DFT results

- wurtzite MgSe (P63mc): r²SCAN E$_f$ -1.5 eV per atom [lab value: MgSe (NaCl type (B1), Fm-3m): formation enthalpy -272 kJ/mol, or -1.41 eV/atom (298 K)]
- CmRu2C2 (Fddd): r²SCAN E$_f$ -0.1 eV per atom
- Sc$_2$Ir$_2$Al (#15): r²SCAN E$_f$ -1.0 eV per atom
- K$_2$CdSiO$_4$ (#4): r²SCAN E$_f$ -2.2 eV per atom
- AcNi$_2$Ga$_3$ (#63): r²SCAN E$_f$ -0.6 eV per atom
- orthorhombic CsPbBr$_3$: r²SCAN+rVV10 E$_f$ -1.5 eV per atom
- ThCoSb (#62), non-spin-polarized: r²SCAN E$_f$ -0.6 eV per atom
- BaZrO$_3$ (#148): r²SCAN+rVV10 E$_f$ -3.5 eV per atom [lab value: BaZrO3 (cubic perovskite, Pm-3m): formation enthalpy -1779 kJ/mol (powder, 298.15 K, bomb calorimetry)]
- CsCuNiSe$_2$ (#119): GGA-PBE E$_f$ -0.5 eV per atom
- MgMo$_2$B$_2$ (#127): GGA-PBEsol E$_f$ -0.2 eV per atom
- Ba$_2$Pd$_6$Sb (#12): r²SCAN E$_f$ -0.6 eV per atom
- Cs$_4$Mo$_3$O$_{10}$(OH)$_2$ (#2): r²SCAN E$_f$ -2.1 eV per atom